crystal	symmetry	functional	remark	result	expt.
Ni3Si	Pm-3m	MS2	-	isotropic shear modulus 118 GPa; isotropic Young's modulus 305 GPa; isotropic Poisson's ratio 0.290; elastic constant C11 360 GPa; elastic constant C12 183 GPa; elastic constant C13 183 GPa	Young's modulus = 139.3 GPa
CsSmGeSe4	P212121	B3LYP	4f levels left out	computed least direct gap 2.93 eV	band gap = 2.2 eV